TlV2O4(IO3)3 (Ima2): calculated and measured properties

### Volume
| source | value | notes |
|---|---|---|
| r2SCAN meta-GGA | 15.21 Å³/atom | calculated |
| r²SCAN+rVV10 | 14.63 Å³/atom | calculated |
| expt. | 15.23 Å³/atom | 293 K, diffraction |